Computed values

With r2SCAN, we obtain for Ba<sub>2</sub>MnTeO<sub>6</sub> (P4/mmm) (P4/mmm order with 67% unlike pairs) a cell volume per atom of 14.0 Å3/atom. In the lab, Ba2MnTeO6 (Fm-3m) shows a volume of 13.84 Å³/atom (100 K, diffraction).

Calculations on Au<sub>2</sub>NiSn (P4/mmm) with r2SCAN yield a cell volume per atom of 17.4 Å3/atom.

Calculations on hexagonal PtSn with PBEsol yield a ΔH<sub>f</sub> of -0.60 eV atom⁻¹. In experiments on it, the formation enthalpy is -117 kJ/mol (NiAs type, 298 K).

Calculations on ZnInPO (Pmc2<sub>1</sub>) (-2.25% uniaxial strain along [100]) with HSE06 (remark: doubtful) yield a theoretical electronic band gap of 0.26 eV.

With HSE06, we obtain for CdSnBi2 (Pmmn) (remark: doubtful: it includes the strain energy of another functional's geometry) a ΔH<sub>f</sub> of 0.10 eV atom⁻¹.

With PBEsol, we obtain for CuNi<sub>5</sub>Mn<sub>2</sub> (I4/mmm) a D(E) averaged from about 0.2 eV below to about 0.2 eV above E<sub>F</sub> of 0.994 states/eV per atom, a spin polarisation near the Fermi level of 20.13 % and a largest single-site spin moment (m<sub>max</sub>) of 3.186 Bohr magnetons.

Calculations on Cr<sub>4</sub>Ga (I4/m) with OFR2 yield a D(E) averaged from about 0.2 eV below to about 0.2 eV above E<sub>F</sub> of 0.690 states/eV per atom.

Calculations on CuLaOTe (P4/nmm) with MACE-MPA-0 (machine-learned potential) yield a cell volume per atom of 20.5 Å3/atom.

With HLE17, we obtain for AgZnGaS3 (Cm) (-1% biaxial strain in the (001) plane) a theoretical direct band gap of 1.729 eV.

Calculations on Nb<sub>2</sub>V<sub>3</sub>Fe (R-3m) (+0.8% biaxial strain in the (0001) plane) with SevenNet-0 (machine-learned potential) yield a strain energy E<sub>s</sub> of 1.191 meV/atom and an average in-plane stress (σ<sub>xx</sub> + σ<sub>yy</sub>)/2 (tensile > 0) of 1.629 GPa.

Calculations on AgGaSeSO8 (C2/m) (C2/m order with 0% unlike pairs) with r2SCAN yield an onset energy of strong light absorption (abs. coeff. 10/μm) of 5.140 eV, an optical reflectance for 589 nm light of 8.768 %, an optical constant n at 589 nm of 1.841, an extinction coefficient k at 589 nm of 0.000, an optical constant n at 193 nm of 2.019 and an extinction coefficient k at 193 nm of 0.392.

With PBEsol, we obtain for Mn<sub>2</sub>Pd<sub>3</sub>Ni (C2/m) (-1.6% uniaxial strain along [010]) a net magnetization of 1.51 μB per atom.

Calculations on TiV<sub>2</sub>AlC<sub>2</sub> (P6<sub>3</sub>/mmc) with MS1 yield a D(E) averaged from about 0.4 eV below to about 0.4 eV above E<sub>F</sub> of 0.399 states/eV per atom.

Calculations on Nb<sub>5</sub>Ir (C2/m) with r2SCAN yield a theoretical electronic band gap of 0.00 eV.

Calculations on Ga<sub>4</sub>Al<sub>3</sub>Sb<sub>4</sub>As<sub>3</sub> (Imm2) with r2SCAN yield a cell volume per atom of 26.4 Å3/atom.

With r2SCAN, we obtain for Ta<sub>4</sub>C<sub>3</sub> (R-3m) (on the lattice of Hf4C3) a bulk modulus of 138 GPa.